Simulation summary

crystal; symmetry; theory; remark; result; measured
Cs3Rb2CuBiSb; R3m; HLE17; doubtful; hole eff. mass (directional harmonic avg.) 1.446 mₑ; -
Zn2PBr; I-42d; AM05; doubtful; hole eff. mass (directional harmonic avg.) 0.751 mₑ; -
Sc2SiO5; I4_1/amd; mBJ; -; hole eff. mass (directional harmonic avg.) 2.086 mₑ; -
La4H11F; Cm; LDA; -; hole eff. mass (directional harmonic avg.) 0.250 mₑ; -
Ba4SSe3; R-3m; r2SCAN+D4; -; hole eff. mass (directional harmonic avg.) 0.564 mₑ; -
AuInTe2; Pccm; rVV10; doubtful: the gap is so narrow that the bands may be inverted; hole eff. mass (directional harmonic avg.) 0.358 mₑ; -
SiC; P42/mnm; HSE12; -; hole eff. mass (directional harmonic avg.) 0.515 mₑ; SiC (6H, P63mc): hole mass 1 m_e (p-type, Hall measurements)
Ba2MgS2I2; I4/mmm; PBEsol; -; "hole eff. mass (directional harmonic avg.) 0.862 mₑ; polycrystalline shear modulus in the Voigt-Reuss-Hill approximation 19.56 GPa; modulus of elasticity (Hill average) 49.62 GPa; C11 73.44 GPa; C12 27.78 GPa"; -
NaCu3ZrTe2S2; Cmm2; HSE06; -; "hole eff. mass (directional harmonic avg.) 0.485 mₑ; polycrystalline shear modulus in the Voigt-Reuss-Hill approximation 14.48 GPa; modulus of elasticity (Hill average) 38.25 GPa; Poisson's ratio (Voigt–Reuss–Hill average) 0.321; isotropic aggregate V_P 3.396 km s⁻¹; transverse sound velocity v_t of the polycrystalline aggregate 1.745 km s⁻¹"; -
PbAl2TiO6; C2/c; r2SCAN; -; hole eff. mass (directional harmonic avg.) 1.439 mₑ; -
ZrS3; P2_1/m; GLLB-SC; -; hole eff. mass (directional harmonic avg.) 0.769 mₑ; hole mass 0.87 m_e (along b, nano-ARPES)
KAsH; P1; r2SCAN; doubtful; hole eff. mass (directional harmonic avg.) 1.497 mₑ; -